PBEsol gives neutral V(Rb) in Rb₂Se₅ [C2/m] (28-atom supercell) a calculated largest energy gap near the Fermi level of 0.807 eV and a calculated occupied-unoccupied gap of 0.000 eV. DD-RSH-CAM+SOC gives Se(O) in tetragonal rutile tin dioxide (6.25% Se doping) a calculated largest energy gap near the Fermi level of 2.514 eV and a calculated occupied-unoccupied gap of 2.514 eV. Experiment gives undoped SnO2 (P42/mnm) a band gap of 3.5 eV (approximate). TPSSh gives zinc molybdate (ZnMoO₄) [P2/c] a calculated largest energy gap near the Fermi level of 3.079 eV and a calculated occupied-unoccupied gap of 3.079 eV. When it is measured, the optical gap is 3.17 eV (at an unstated temperature, by optical absorption, on a powder of microcrystals). r2SCAN predicts that Ni substituting for Pd in K2PdF6 [P-3m1] (1 in 6) has a calculated largest energy gap near the Fermi level of 1.975 eV and a calculated occupied-unoccupied gap of 1.975 eV. r2SCAN+D3(BJ) predicts that P(Se) (site 2 of 5) in W₄Se₅Te₃ [Cm] (10% P doping) has a calculated largest energy gap near the Fermi level of 0.582 eV and a calculated occupied-unoccupied gap of 0.000 eV. HSE06 gives neutral V(Cd) (site 1 of 2) in Cd₂HgZn₃S₆ [P3m1] (36-atom supercell) (remark: doubtful: the moment doesn't fit the electron count, so bands are partly filled on this k-mesh) a calculated largest energy gap near the Fermi level of 1.619 eV, a calculated occupied-unoccupied gap of 0.000 eV, a total spin magnetic moment of the cell of 1 μB and a largest local spin magnetic moment μ_spin of 0.423 μB. HSE06+D3(BJ) gives Ca2HgBr6 [C2/m] a calculated largest energy gap near the Fermi level of 3.046 eV and a calculated occupied-unoccupied gap of 3.046 eV. HISS predicts that neutral P(In) (site 1 of 7) in In₇P₆As [P1] (28-atom supercell) has a calculated largest energy gap near the Fermi level of 0.585 eV and a calculated occupied-unoccupied gap of 0.313 eV. PBEsol+U gives WSi₂O₆ [C2/c] a calculated largest energy gap near the Fermi level of 1.484 eV and a calculated occupied-unoccupied gap of 0.169 eV. DSH predicts that Li₂HfTeO₆ [R3] has a calculated largest energy gap near the Fermi level of 6.567 eV and a calculated occupied-unoccupied gap of 6.567 eV. In the lab, it shows a band gap of 3.98 eV (powder). GAM predicts that Cu(Mn) in Mn₂Cr₃GaS₈ [R3̄m] (1 of 4 replaced) (remark: doubtful: the moment doesn't fit the electron count, so bands are partly filled on this k-mesh) has a calculated largest energy gap near the Fermi level of 0.637 eV and a calculated occupied-unoccupied gap of 0.000 eV. r2SCAN gives Ga3Al4P3Sb4 [Cm] a calculated largest energy gap near the Fermi level of 0.912 eV and a calculated occupied-unoccupied gap of 0.912 eV. MS1 gives Sr substituting for Na (site 2 of 2) in Na2CdSnS4 [I-4] (1 in 8) a calculated largest energy gap near the Fermi level of 2.184 eV and a calculated occupied-unoccupied gap of 0.000 eV. HSE06 gives neutral V(O) (site 1 of 2) in NaScPb₂O₆ [R3] (30-atom supercell) a calculated largest energy gap near the Fermi level of 1.149 eV and a calculated occupied-unoccupied gap of 1.149 eV. WC predicts that Cd(Au) in HfAuIn [F4̄3m] (1 of 16 replaced) has a calculated largest energy gap near the Fermi level of 0.274 eV and a calculated occupied-unoccupied gap of 0.000 eV. HISS predicts that NiRhF₆ [R3̄] (remark: doubtful) has a calculated largest energy gap near the Fermi level of 3.092 eV. HSEsol predicts that neutral V(Te) in Cu₂GeSeTe₂ [Cmc2₁] (36-atom supercell) has a calculated largest energy gap near the Fermi level of 0.436 eV and a calculated occupied-unoccupied gap of 0.436 eV. PBEsol predicts that a vanadium atom occupying a Hf lattice site in LuScHfO₅ [Cmc2₁] (1 of 4 replaced) (remark: doubtful) has a calculated largest energy gap near the Fermi level of 2.181 eV. SCAN+rVV10 gives Mg₃CdZn₂S₆ [R3m] a calculated largest energy gap near the Fermi level of 2.335 eV and a calculated occupied-unoccupied gap of 2.335 eV. SCAN+rVV10 gives Hf(Sc) (site 1 of 4) in Sc₄In₃AlN₈ [R3m] (25% Hf doping) (remark: doubtful) a calculated largest energy gap near the Fermi level of 1.239 eV. r2SCAN+rVV10 gives Be substituting for Mg in MgPt3O6 [Cmmm] (1 in 4) a calculated largest energy gap near the Fermi level of 0.538 eV and a calculated occupied-unoccupied gap of 0.538 eV. r2SCAN+D4 gives I(Cl) (site 2 of 2) in InClBr₂ [P1] (1 of 8 replaced) a calculated largest energy gap near the Fermi level of 2.915 eV and a calculated occupied-unoccupied gap of 2.915 eV. DD-r2SCANH predicts that NiAs-type MgTe [P63/mmc] has a calculated largest energy gap near the Fermi level of 1.850 eV and a calculated occupied-unoccupied gap of 1.850 eV. As measured, MgTe (F-43m) has a band gap of 3.67 eV (2 K). HSE06 gives Zn substituting for Mg in CsMg4Bi3 [P4/mmm] (1 in 16) a calculated largest energy gap near the Fermi level of 1.146 eV and a calculated occupied-unoccupied gap of 1.146 eV. HSE06+D3(BJ) gives As2S5 [C2/c] a calculated largest energy gap near the Fermi level of 2.204 eV and a calculated occupied-unoccupied gap of 2.204 eV. As measured, As2S5 (amorphous) has an optical gap of 2.2 eV (optical absorption edge). HSE06 gives Ir(Si) in β-cristobalite silica [I4̄2d] (1 of 16 replaced) (remark: doubtful) a calculated largest energy gap near the Fermi level of 2.839 eV. In the lab, undoped SiO2 (quartz, P3121) shows a band gap of 9.0 eV (approximate). BEEF-vdW gives Sn(Nb) in Ba₂LaNbO₆ [C2/m] (25% Sn doping) a calculated largest energy gap near the Fermi level of 3.217 eV and a calculated occupied-unoccupied gap of 0.000 eV. r2SCAN gives In(Zn) (site 7 of 7) in HgZn₇S₇Te [Pm] (1 of 14 replaced) a calculated largest energy gap near the Fermi level of 0.993 eV and a calculated occupied-unoccupied gap of 0.000 eV. HSE06 predicts that Ca(Cu) in stannite copper cadmium tin selenide [I4̄2m] (1 of 8 replaced) has a calculated largest energy gap near the Fermi level of 0.568 eV and a calculated occupied-unoccupied gap of 0.000 eV. In the lab, undoped Cu2CdSnSe4 (tetragonal, I-42m) shows a band gap of 0.96 eV. r2SCAN gives CoTeBr [C2/m] a calculated largest energy gap near the Fermi level of 0.833 eV and a calculated occupied-unoccupied gap of 0.833 eV. HSE06 predicts that a two-dimensional crystal of In₄Se₃S has a calculated largest energy gap near the Fermi level of 2.381 eV and a calculated occupied-unoccupied gap of 2.381 eV. HSE06 predicts that a neutral Zn vacancy (5-fold site) in CuZn2WO6 [P1] (30-atom cell) (remark: doubtful) has a calculated largest energy gap near the Fermi level of 1.581 eV.